Calculated properties

melilite-type MnSr2Ge2OS6, Cl_O, substituted fraction x = 1/4 by DFT (r2SCAN) (remark: not the ground state) -> theoretical widest gap in the density of states around EF 1.443 eV, theoretical gap between the highest occupied and lowest unoccupied levels 0.279 eV; vs lab value: undoped MnSr2Ge2OS6 (P-421m): band gap 3.51 eV (optical)
Cd4ZnTe5 (I-4), neutral Zn-on-Cd antisite, 30-atom cell by DD-PBE0+SOC -> theoretical widest gap in the density of states around EF 1.304 eV, theoretical gap between the highest occupied and lowest unoccupied levels 1.304 eV; vs lab value: Cd0.8Zn0.2Te (alloy, F-43m): optical gap 1.57 eV (300 K, transmission cut-on energy, optical transmission)
cobalt phosphosulfide (Pmn2_1, #31) by mTASK -> theoretical widest gap in the density of states around EF 0.530 eV, theoretical gap between the highest occupied and lowest unoccupied levels 0.530 eV; vs lab value: CoPS (pyrite-type derivative, tetragonal): band gap 0.4 eV (298 K)
ordered Si0.5Ge0.5 (P-4m2, #115), Sn_Ge (next to 2 Ge and 2 Si), substituted fraction x = 1/32 by hybrid DFT (HSE06) -> theoretical widest gap in the density of states around EF 0.896 eV, theoretical gap between the highest occupied and lowest unoccupied levels 0.896 eV; vs lab value: Si0.5Ge0.5 (alloy, amorphous): optical gap 1.43 eV (film, hydrogenated a-Si,Ge:H, about 50 at.% Ge, magnetron sputtered, Tauc plot)
BaLaAuTe3 (Cmcm), neutral Au-on-La antisite, 36-atom cell by hybrid DFT (HSE06) -> theoretical widest gap in the density of states around EF 1.244 eV, theoretical gap between the highest occupied and lowest unoccupied levels 0.000 eV
SnCdSiO5 (C2/c, #15) by LAK -> theoretical widest gap in the density of states around EF 3.300 eV, theoretical gap between the highest occupied and lowest unoccupied levels 3.300 eV
In3Sc3YN7 (Cm, #8), Hg_In (site 2 of 3), substituted fraction x = 1/9 by hybrid DFT (HSE06) -> theoretical widest gap in the density of states around EF 2.425 eV, theoretical gap between the highest occupied and lowest unoccupied levels 0.000 eV
Ba3InSe4Cl (I4/mcm) by hybrid DFT (HSE06) -> theoretical widest gap in the density of states around EF 3.339 eV, theoretical gap between the highest occupied and lowest unoccupied levels 3.339 eV
W2InRbO8 (P-3m1, #164), P_O (1-fold site), 12.5% P doping by DFT-LDA -> theoretical widest gap in the density of states around EF 2.142 eV, theoretical gap between the highest occupied and lowest unoccupied levels 0.000 eV
tungsten trioxide (Pbcn, #60), W-site vanadium, substituted fraction x = 1/8 by hybrid DFT (HSE06) -> theoretical widest gap in the density of states around EF 2.318 eV, theoretical gap between the highest occupied and lowest unoccupied levels 0.000 eV; vs lab value: undoped WO3 (phase not stated): band gap 2.8 eV (indirect, approximate)
AlScY2O6 (R-3, #148) by GW (G0W0@HSE06) -> theoretical widest gap in the density of states around EF 6.878 eV, theoretical gap between the highest occupied and lowest unoccupied levels 6.878 eV
Sr2MgPoO6 (C2/m), neutral O vacancy (3-fold site), 30-atom cell by hybrid DFT (HSE06) (remark: doubtful) -> theoretical widest gap in the density of states around EF 1.815 eV
YSrF5 (C2/c, #15), Ti_Y, substituted fraction x = 1/4 by HSE12s (remark: doubtful) -> theoretical widest gap in the density of states around EF 4.914 eV
NbCa3N3 (Cmcm, #63), neutral V_Ca (4-fold site), cell size N_atoms = 28 by DFT (r2SCAN) (remark: doubtful) -> theoretical widest gap in the density of states around EF 0.496 eV
InAsS3, neutral S vacancy (next to 1 As and 2 In) in a sheet, 20-atom cell by GW (G0W0@PBEsol) -> theoretical widest gap in the density of states around EF 1.709 eV, theoretical gap between the highest occupied and lowest unoccupied levels 1.709 eV
SiS2 (P21/c), V substituting for Si, 1 in 12 by HSE06+D3(BJ) -> theoretical widest gap in the density of states around EF 2.397 eV, theoretical gap between the highest occupied and lowest unoccupied levels 2.397 eV, total spin magnetic moment of the cell 1 μB, highest spin moment of any atom 1.094 μB
zinc-blende InAs (F-43m) by r²SCAN0 -> theoretical widest gap in the density of states around EF 1.308 eV, theoretical gap between the highest occupied and lowest unoccupied levels 1.308 eV; vs lab value: band gap 0.35 eV (bulk)
cobalt sulfate (Pnma, #62) by AM05 (remark: not the ground state; doubtful) -> theoretical widest gap in the density of states around EF 0.511 eV
ordered Mg0.75Hg0.25S (Pmn2_1, #31), I_S (site 1 of 3), substituted fraction x = 1/16 by DFT (r2SCAN) -> theoretical widest gap in the density of states around EF 2.061 eV, theoretical gap between the highest occupied and lowest unoccupied levels 0.000 eV
Ta2ScLuO8 (P2, #3), Zr_Ta (site 2 of 2), substituted fraction x = 1/4 by DFT (r2SCAN) -> theoretical widest gap in the density of states around EF 4.544 eV, theoretical gap between the highest occupied and lowest unoccupied levels 0.000 eV
scheelite-type calcium molybdate, Hf_Ca, substituted fraction x = 1/4 by DD-PBE0 -> theoretical widest gap in the density of states around EF 2.620 eV, theoretical gap between the highest occupied and lowest unoccupied levels 2.084 eV, total spin magnetic moment of the cell 2 μB; vs lab value: undoped CaMoO4 (I41/a): band gap 4.76 eV (single crystal, optical absorption edge)
ZnWO4 (P2/c), Se substituting for W, 1 in 4 by HISS -> theoretical widest gap in the density of states around EF 4.518 eV, theoretical gap between the highest occupied and lowest unoccupied levels 4.518 eV
HfSc6MgN8 (C2/m, #12) by r²SCAN+D3(BJ)-ATM -> theoretical widest gap in the density of states around EF 0.618 eV, theoretical gap between the highest occupied and lowest unoccupied levels 0.618 eV
Ba2BO3Br (P-3m1, #164), Ga_B, substituted fraction x = 1/6 by DFT (PBEsol) -> theoretical widest gap in the density of states around EF 3.325 eV, theoretical gap between the highest occupied and lowest unoccupied levels 3.325 eV